Calculated properties

Compound; Symmetry; System; Functional; Remark; Result; observed
corundum-type vanadium sesquioxide; -; +1.12% [0001]/[11-20] shear strain; optB88-vdW; -; "density of states within about 0.2 eV of the Fermi level 0.886 states/eV per atom; spin polarisation near the Fermi level 71.85 %; largest spin moment on one atom 1.822 μB"; unstrained V2O3 (R-3c): ordered moment 1.2 μB (for V)
4H-niobium diselenide; P-6m2; -; DFT (LDA); -; calculated band gap 0.0 eV; band gap 0 eV (a metal, no gap)
Sr2RuPt3Si4; P-4m2; -; r²SCAN+SOC; -; density of states within about 0.2 eV of the Fermi level 0.380 states/eV per atom; -
TaRuFeIn; F-43m; -; DFT-HSE06; -; lowest optical phonon at the zone centre (negative if imaginary) 159.2 cm⁻¹; -
Ba2RhPdSn4; Amm2; +1.5% equibiaxial strain in (100); DFT-r2SCAN; -; "lattice constant a 7.635 Å; lattice constant b 4.476 Å; lattice constant c 12.96 Å; density 7.187 g/cm³; mean distance to the nearest neighbour 2.937 Å; shortest distance from Pd to its first shell of neighbours 2.778 Å"; -
Pb4Zn2Se5Te; P3m1; on the lattice of Cd4Zn2Se5Te; DFT-PBEsol; -; calculated band gap 0.0 eV; -
CoPt2Ni8; C2/m; -1% equibiaxial strain in (010); DFT-r2SCAN; -; "density of states within about 0.4 eV of the Fermi level 1.058 states/eV per atom; spin polarisation near the Fermi level -69.83 %; largest spin moment on one atom 2.042 μB"; -
gallium(II) sulfide (GaS); R-3m; (10-10)-plane biaxial strain: +2%, cell clamped out of plane; HSE06+D3; -; "calculated smallest direct gap 2.537 eV; hole mass (harmonic mean over directions) 0.613 m_e; energy relative to the unstrained cell 3.743 meV/atom; mean in-plane stress, positive in tension 1.789 GPa"; GaS (3-layer polytype, R-3m): band gap 2.55 eV (film, room-temperature photoluminescence)
Co3Ni5; P4/mmm; -; DFT-PBEsol; -; "density of states within about 0.2 eV of the Fermi level 1.025 states/eV per atom; spin polarisation near the Fermi level -69.72 %; largest spin moment on one atom 1.681 μB; orbital moment of the most magnetic element 0.075 μB"; -
Ti3Mo5; P4/mmm; +2.4% biaxial strain in the (110) plane; r²SCAN+SOC; doubtful; energy relative to the unstrained cell 12.50 meV/atom; -
Mg6Rh2Pt; P-3m1; -; SevenNet-0 (machine-learned potential); -; volume 17 Å³/atom; -
Fe2CoB2; Immm; at 15 GPa; N12; -; "density of states within about 0.2 eV of the Fermi level 0.806 states/eV per atom; spin polarisation near the Fermi level -30.47 %; largest spin moment on one atom 1.444 μB"; -
Al6Te2Se3S; P3m1; +2% equibiaxial strain in (0001); HSEsol; -; electron effective mass 0.43 m_e; -
Pb5HgSe3Te3; P3m1; -; EV93; -; calculated smallest direct gap 0.909 eV; -
Ga3In3P2Sb4; Cm; -; DFT-PBEsol; -; volume 28 Å³/atom; -
C6H8O2; C2/c; under 8 GPa pressure; PET-OMat-S+D3(BJ) (machine-learned potential); without LO-TO splitting; highest zone-center phonon 3191 cm-1; -
NpAl3; Pm-3m; -; LDA (VWN); not the ground state; "density of states within about 0.2 eV of the Fermi level 1.967 states/eV per atom; mean Fermi velocity 1.173 10⁵ m/s; spin polarisation near the Fermi level 74.50 %; largest spin moment on one atom 3.326 μB"; ordered moment 1.2 μB (AuCu3 type, for Np, neutron diffraction or Mössbauer)
CrNi3; Pmmm; +0.5% equibiaxial strain in (001); MEAM (force field); -; "energy relative to the unstrained cell 0.608 meV/atom; mean in-plane stress, positive in tension 1.716 GPa"; -
AgCuAl2S4; I-42m; (001)-plane biaxial strain: +1.5%, cell clamped out of plane; DFT-PBEsol; -; "hole mass (harmonic mean over directions) 0.538 m_e; energy relative to the unstrained cell 4.631 meV/atom; mean in-plane stress, positive in tension 2.578 GPa"; -
Ba2LaNbO6; Fm-3m; -; DFT-HSE06; -; calculated band gap 4.6 eV; -
TiCo6Ge6; P6/mmm; -; DFT-PBEsol; -; volume 12 Å³/atom; -
L12 Ni3Ge; Pm-3m; -; r²SCAN+rVV10; -; density of states within about 0.4 eV of the Fermi level 0.642 states/eV per atom; -
CrSn2; P6_222; -0.75% equibiaxial strain in (0001); v2-sregTM; -; "density of states within about 0.2 eV of the Fermi level 0.611 states/eV per atom; spin polarisation near the Fermi level 0.38 %; largest spin moment on one atom 2.847 μB"; -
K6O2ClBr; Cmmm; -; DFT-HSE06; -; calculated band gap 2.2 eV; -
Ta8In; I4/mmm; -; MS-B86bl; -; volume 18 Å³/atom; -
TaV2Cr4Mo; Pmmm; -; DFT-PBEsol; -; bulk modulus 244 GPa; -
LaY2RhPd2Al3; Amm2; -; PBEsol+SOC; -; density of states within about 0.2 eV of the Fermi level 0.705 states/eV per atom; -
manganese(II) nitride (Mn3N2); I4/mmm; +3% [001] uniaxial strain, lateral dimensions fixed; DFT-PBEsol; "not the ground state; doubtful"; energy relative to the unstrained cell 10.96 meV/atom; -
VRh; Cmmm; -; vdW-DF3-opt2; -; "density of states within about 0.2 eV of the Fermi level 0.771 states/eV per atom; mean Fermi velocity 2.730 10⁵ m/s"; -
SnSi4C3Ge2; Imm2; +1% biaxial strain in the (100) plane; r²SCAN+rVV10; -; "lattice constant a 3.105 Å; lattice constant b 3.258 Å; lattice constant c 32.11 Å; density 4.216 g/cm³; mean distance to the nearest neighbour 2.031 Å; shortest distance from Si to its first shell of neighbours 1.804 Å"; -
VFe2Pt2; C2/m; -; r²SCAN-L; doubtful: it includes the strain energy of another functional's geometry; formation energy -0.2 eV/atom; -
IrCo3Pt; R3m; -; mBEEF; -; magnetic moment 1.3 μB/atom; -